{"compound": "AlMgBa", "space_group": "I4/mmm", "method": "PBEsol", "V/N [A^3/atom]": 30.8}
{"compound": "FrOsF6", "space_group": "R-3m", "method": "r2SCAN", "V/N [A^3/atom]": 19.6}
{"compound": "BaSrPCl", "space_group": "R3m", "method": "PET-MAD-S 1.6 (machine-learned potential)", "V/N [A^3/atom]": 32.8}
{"compound": "ZnSnSb2", "space_group": "I-42d", "system": "+3.6% biaxial strain in the (001) plane", "method": "PBEsol", "V/N [A^3/atom]": 32.0}
{"compound": "KHF2", "space_group": "R-3m", "method": "optPBE-vdW", "V/N [A^3/atom]": 17.4, "expt.": "KHF2 (I4/mcm): volume = 13.68 Å³/atom (diffraction)"}
{"compound": "PtCs2", "space_group": "Fm-3m", "method": "PET-MAD-S 1.6+D3(BJ) (machine-learned potential)", "V/N [A^3/atom]": 42.7}
{"compound": "Ag2BaSiS3Se", "space_group": "P1", "method": "HISS", "remark": "doubtful", "V/N [A^3/atom]": 23.9}
{"compound": "Nb5MoN6", "space_group": "P-62m", "method": "HSE06", "V/N [A^3/atom]": 10.3}
{"compound": "Fe2AsPTe2", "space_group": "P-1", "method": "PBEsol", "V/N [A^3/atom]": 16.7}
{"compound": "SnCdPb2S4", "space_group": "R3m", "method": "PBEsol", "V/N [A^3/atom]": 23.6}
{"compound": "MnP-type PtSi", "method": "SevenNet-l3i5 (machine-learned potential)", "V/N [A^3/atom]": 15.4, "expt.": "volume = 14.79 Å³/atom (diffraction)"}
{"compound": "ZrSiC2", "space_group": "P3m1", "method": "SCAN+rVV10", "V/N [A^3/atom]": 13.3}
{"compound": "W3FeV4", "space_group": "Im-3m", "method": "PET-OMAD-S (machine-learned potential)", "V/N [A^3/atom]": 13.5}
{"compound": "Ga2NaRbSi2", "space_group": "P4mm", "method": "r2SCAN", "V/N [A^3/atom]": 25.2}
{"compound": "RuFe2Nb9", "space_group": "C2/m", "system": "+1% biaxial strain in the (001) plane", "method": "r2SCAN+SOC", "V/N [A^3/atom]": 16.4}
{"compound": "CaSrO4", "space_group": "C2", "system": "+3% biaxial strain in the (001) plane", "method": "r2SCAN", "V/N [A^3/atom]": 14.4}
{"compound": "HgBa2Te2F2", "space_group": "P-4m2", "method": "r2SCAN", "V/N [A^3/atom]": 28.4}
{"compound": "Pd2CaSrO6", "space_group": "Amm2", "method": "PBEsol", "V/N [A^3/atom]": 11.6}
{"compound": "W2ScNaO8", "space_group": "I-4", "method": "MS-B86bl", "V/N [A^3/atom]": 12.2}
{"compound": "In3Fe2Mn", "space_group": "Cmmm", "method": "MACE-MPA-0 (machine-learned potential)", "V/N [A^3/atom]": 16.9}
{"compound": "GaLiSSe", "space_group": "I212121", "system": "-1% biaxial strain in the (010) plane", "method": "SevenNet-0 (machine-learned potential)", "V/N [A^3/atom]": 22.1}
{"compound": "Hf2Ge2SeS", "space_group": "P4mm", "method": "PBEsol", "V/N [A^3/atom]": 17.6}
{"compound": "AlGa3As2Sb2", "space_group": "Pmm2", "system": "-0.8% biaxial strain in the (100) plane", "method": "HSE06", "V/N [A^3/atom]": 25.6}
{"compound": "FePd3Mn4", "space_group": "P4/mmm", "method": "r2SCAN", "V/N [A^3/atom]": 14.6}